{"formula": "AlGaP2", "sg": "P-4m2", "case": "2 + 2 superlattice", "xc": "r2SCAN", "mean lattice thermal conductivity at 300 K [W/(m K)]": 46.07, "lattice thermal conductivity across the c axis at 300 K [W/(m K)]": 51.84, "lattice thermal conductivity along the c axis at 300 K [W/(m K)]": 34.53, "mean lattice thermal conductivity at 300 K with a single isotope of each element [W/(m K)]": 47.45}
{"formula": "BaBi2Se4", "sg": "R-3m", "xc": "vdW-DF3-opt1", "computed smallest direct gap [eV]": 0.489}
{"formula": "RuNi2Ag", "sg": "R-3m", "case": "at the lattice parameters of CoNi2Ag", "xc": "PBEsol", "density of states within about 0.2 eV of the Fermi level [states/eV per atom]": 1.095}
{"formula": "Zn3CdSTe3", "sg": "Cm", "xc": "HSE06", "formation energy [eV per atom]": -0.66}
{"formula": "Cu2O", "sg": "Pn-3m", "xc": "PBEsol", "remark": "without LO-TO splitting", "highest zone-center phonon [cm⁻¹]": 652, "measured": "highest zone-centre phonon = 605 cm⁻¹ (cuprite, single crystal, infrared reflectance with Kramers-Kronig transformation)"}
{"formula": "MoP2", "sg": "C2/m", "case": "(001) plane strained biaxially by -1.5%", "xc": "HSE06", "computed band gap [eV]": 0.00, "measured": "unstrained MoP2 (orthorhombic Cmc21): band gap = 0 eV (metallic, no gap)"}
{"formula": "Cs2PdF6", "sg": "P-3m1", "case": "at 5 GPa", "xc": "PBEsol", "remark": "without LO-TO splitting", "highest zone-center phonon [cm⁻¹]": 592}
{"formula": "Ba2CaF6", "sg": "Immm", "xc": "r2SCAN", "volume [Å³ per atom]": 17.5}
{"formula": "Au2CdSnS3Te", "sg": "Cm", "xc": "HSE06", "remark": "doubtful: it includes the strain energy of another functional's geometry", "formation energy [eV per atom]": -0.24}
{"formula": "GaAl3BAs5", "sg": "R3m", "case": "(0001) plane strained biaxially by -1.5%", "xc": "HSE06", "volume [Å³ per atom]": 20.6}
{"formula": "In4P3Sb", "sg": "R3m", "xc": "optPBE-vdW", "formation energy [eV per atom]": -0.15}
{"formula": "InZnRhO4", "sg": "Imma", "xc": "MACE-MPA-0 (machine-learned potential)", "formation energy [eV per atom]": -1.34}